Within r2SCAN, the lanthanum sulfide La3S4 (space group I-43d) is found to have an isotropic shear modulus of 26.4 GPa, a polycrystalline Young's modulus E of 71.3 GPa, a Poisson coefficient ν in the isotropic approximation of 0.349, an elastic modulus C11 of 110 GPa, an elastic modulus C12 of 62.8 GPa and an elastic modulus C13 of 62.8 GPa.

orthorhombic Cr7C3 was studied in BEEF-vdW, where its site-resolved spin magnetic moment of Cr equals 0.00 μ_B.

Within r2SCAN, the ytterbium boride YbB6 (space group Pm-3m) is found to have an atomic volume of 9.9 Å³/atom.

yellow-phase CsPbI3 was studied in r2SCAN-L, where its lattice parameter along the a axis equals 10.603 Å, its cell length b equals 4.857 Å and its unit-cell edge length c equals 17.954 Å. As measured, it has a = 8.864, b = 12.484, c = 8.578 Å (295 K, diffraction, on the paper's own axes).

Within r2SCANh, wurtzite CdSe is found to have an isotropic shear modulus of 15.3 GPa, a polycrystalline Young's modulus E of 41.9 GPa, a Poisson coefficient ν in the isotropic approximation of 0.367, an elastic modulus C11 of 74.1 GPa, an elastic modulus C12 of 44.9 GPa and an elastic modulus C13 of 38.0 GPa. Experimentally, it has a shear modulus of 15.29 GPa (polycrystal, 295 K, from pulse-echo speeds of sound), a Young's modulus of 50 GPa, a Poisson's ratio of 0.37, a C11 of 70.46 GPa (hexagonal, single crystal, 298 K), a C12 of 45.2 GPa and a C13 of 39.3 GPa (hexagonal, point group 6mm, single crystal).

Within HISS, the rubidium copper zirconium sulfide RbCuZrS3 (space group Cmcm) (on the r2SCAN structure) is found to have a calculated minimum direct band gap of 1.88 eV. In experiments on RbCuZrS3 (Cmcm), the band gap is 1.44 eV (diffuse reflectance).

Within HSE06, the uranium ruthenium silicide URu2Si2 (space group I4/mmm) is found to have a lattice parameter along the a axis of 4.156 Å and a unit-cell edge length c of 9.517 Å. Experimentally, URu2Si2 (I4/mmm) has a = 4.121 Å (ThCr2Si2 type).

Within r2SCAN, YBCO (Ba2YCu3O7) (remark: in its own antiferromagnetic order) is found to have a magnetization M of 0.00 Bohr magnetons per atom.

Within LDA, α-WB is found to have a K0 of 376 GPa. In the lab, it shows a bulk modulus of 381 GPa (powder, radial X-ray diffraction in a diamond anvil cell to 36 GPa).

Within RPBE, BaSn2S5 (space group Pccn) is found to have a lattice parameter along the a axis of 6.812 Å, a cell length b of 10.980 Å and a unit-cell edge length c of 12.290 Å. Experimentally, it has a = 6.674, b = 10.607, c = 11.394 Å (293 K, diffraction, on the paper's own axes).

B2 TiNi (space group Pm-3m) was studied in BEEF-vdW, where its site-resolved spin magnetic moment of Ti equals 0.00 μ_B and its site-resolved spin magnetic moment of Ni equals 0.00 μ_B.

Within optB86b-vdW, A-type Pr2O3 is found to have a lattice parameter along the a axis of 3.886 Å and a unit-cell edge length c of 6.049 Å. In experiments on Pr2O3 (P-3m1), a = 3.857, c = 6.012 Å (hexagonal).